## Li₂Ca₂Te₃ (R-3m)
DFT (PBE) results
volume: 29 Å³ per atom

## LaBi₂O₄Cl (P4/mmm)
r²SCAN+rVV10 results
volume: 18 Å³ per atom

## PrMg₃Te₄ (P3m1)
DFT (r2SCAN) results
volume: 34 Å³ per atom

## Ba2AsI2 (C2/m)
r²SCAN+rVV10 results
volume: 45 Å³ per atom

## ScCuSn (R3m)
DFT (PBE) results
volume: 20 Å³ per atom

## Na₂AgI₄ (Cm)
r²SCAN+rVV10 results
volume: 34 Å³ per atom

## Li2MnF5 (P-1)
r²SCAN+rVV10 results
volume: 10 Å³ per atom
experimental value: Li2MnF5 (C2/c): volume 10.62 Å³/atom (diffraction)

## SmRhZn (Pnma)
DFT (r2SCAN) results
volume: 19 Å³ per atom

## orthorhombic tin(II) sulfide (Pnma)
DFT (r2SCAN) results
volume: 26 Å³ per atom
experimental value: volume 24.31 Å³/atom (diffraction)

## monoclinic lanthanum orthoborate
DFT (PBE) results
volume: 13 Å³ per atom
experimental value: volume 12.86 Å³/atom (diffraction)

## FeGeF₈ (Pmn2₁)
r²SCAN+U+rVV10 results
volume: 12 Å³ per atom

## PbSnMo₂S₆ (P1)
r²SCAN+rVV10 results
volume: 21 Å³ per atom

## NiMnOF₂ (P-1)
r²SCAN+U results
volume: 12 Å³ per atom

## NaBrF₂ (I-4m2)
DFT (r2SCAN) results
volume: 24 Å³ per atom

## caesium silver indium chloride double perovskite
DFT (PBE) results
volume: 30 Å³ per atom
experimental value: volume 28.68 Å³/atom (213 K, diffraction)

## ScTa3C4 (Pm-3m)
DFT (LDA) results
volume: 11 Å³ per atom

## double perovskite Ba₂CoMoO₆
DFT (PBE) results
volume: 13 Å³ per atom
experimental value: volume 13.22 Å³/atom (diffraction)

## Tl₂CdHfO₄ (P2/m)
HSE06+D3 results
volume: 16 Å³ per atom

## AgTcF₇ (P-1)
r²SCAN+rVV10 results
volume: 14 Å³ per atom

## CuNi₂InS₄ (I-42m)
DFT (r2SCAN) results
volume: 19 Å³ per atom

## Li₇Ni₂Rh₅B₄ (Amm2)
DFT (r2SCAN) results
volume: 12 Å³ per atom

## CaNiSi (Pnma)
DFT (r2SCAN) results
volume: 17 Å³ per atom

## V2NH (I41/amd)
DFT (r2SCAN) results
volume: 8 Å³ per atom

## Ac2Mg3N4 (P-3m1)
DFT (r2SCAN) results
volume: 17 Å³ per atom